{"compound": "Ti2PdS6", "space_group": "P-1", "method": "optB88-vdW", "remark": "doubtful: it includes the strain energy of another functional's geometry", "formation energy [eV per atom]": -1.09}
{"compound": "chalcopyrite silver selenogallate", "space_group": "I-42d", "system": "Nb-for-Ga substitution, 1/8 substitution", "method": "r2SCAN", "substitution energy [eV]": 0.86}
{"compound": "CuAl2-type iron hemiboride", "method": "RPA@PBEsol", "remark": "doubtful: it includes the strain energy of another functional's geometry", "formation energy [eV per atom]": -0.26, "measured": "formation enthalpy -71 kJ/mol"}
{"compound": "1T-hafnium(IV) sulfide", "space_group": "P-3m1", "system": "Ni-for-Hf substitution, 1/9 substitution", "method": "PBEsol+U+SOC", "computed widest gap near the Fermi level [eV]": 0.326, "computed gap between filled and empty levels [eV]": 0.326, "measured": "undoped HfS2 (1T layered, P-3m1): band gap 2.0 eV"}